Formula  Space group  System  Method  Remark  Result  experiment
CoVSe2  P-4m2  -  r²SCAN  -  crystallographic density D_x 5.16 g/cc; ΔE vs. competing phases 107 meV atom⁻¹; cohesive energy 4.22 eV atom⁻¹; DOS at E_F 0.43 per eV per atom  -
SbF5  C2/m  -  r²SCAN+D4  -  crystal lattice energy 81.7 kJ mol⁻¹  -
monoclinic Mo2Y5O12  C2/m  -  GGA-PBE  -  net magnetization 0.00 Bohr magnetons per atom  -
Zr2Ni2In  P42/mnm  -  r²SCAN  -  calculated band gap E_g 0.00 eV  -
tetragonal SnPdTl2Se4  I4/mcm  -  r²SCAN  -  formation energy -0.47 eV atom⁻¹  -
orthorhombic CoNdO3  -  -  GGA-PBE  -  crystallographic density D_x 7.51 g/cc; ΔE vs. competing phases 7 meV atom⁻¹  density = 7.738 g/cm³ (perovskite, from unit-cell volume)
hexagonal Au3CsS2  P6_3/mmc  -  r²SCAN  -  V/N 35.0 Å³/atom  Au3CsS2 (P-3m1): volume = 28.11 Å³/atom (diffraction)
monoclinic LiRbSiP2  P2_1/c  -  r²SCAN+rVV10  -  formation energy -0.62 eV atom⁻¹  -
tetragonal YB2C2  P4/mbm  temperature: 2400  PET-MAD  -  maximum minus minimum axial CTE (300–2400 K, uMLIP MD) 10.0 10⁻⁶/K  -
monoclinic TcI2Cl2  P2/c  -  r²SCAN+rVV10  -  net magnetization 0.00 Bohr magnetons per atom  -
PHF2  Pnma  -  r²SCAN+D4  -  crystallographic density D_x 1.85 g/cc; ΔE vs. competing phases 183 meV atom⁻¹  -
rhombohedral DyRbS2  R-3m  -  r²SCAN+rVV10  4f levels left out  calculated band gap E_g 2.62 eV  -
post-perovskite Mn2O3  -  -  r²SCAN  -  V/N 9.3 Å³/atom  Mn2O3 (Ia-3): volume = 10.45 Å³/atom (diffraction)
trigonal Ni4O5  P-3m1  -  r²SCAN  -  formation energy -0.96 eV atom⁻¹  -
SrCoO3  P4/mbm  -  r²SCAN  -  formation energy -1.95 eV atom⁻¹  -
hexagonal Au2LuCaSi2  P-6m2  no spin  r²SCAN  -  formation energy -0.77 eV atom⁻¹  -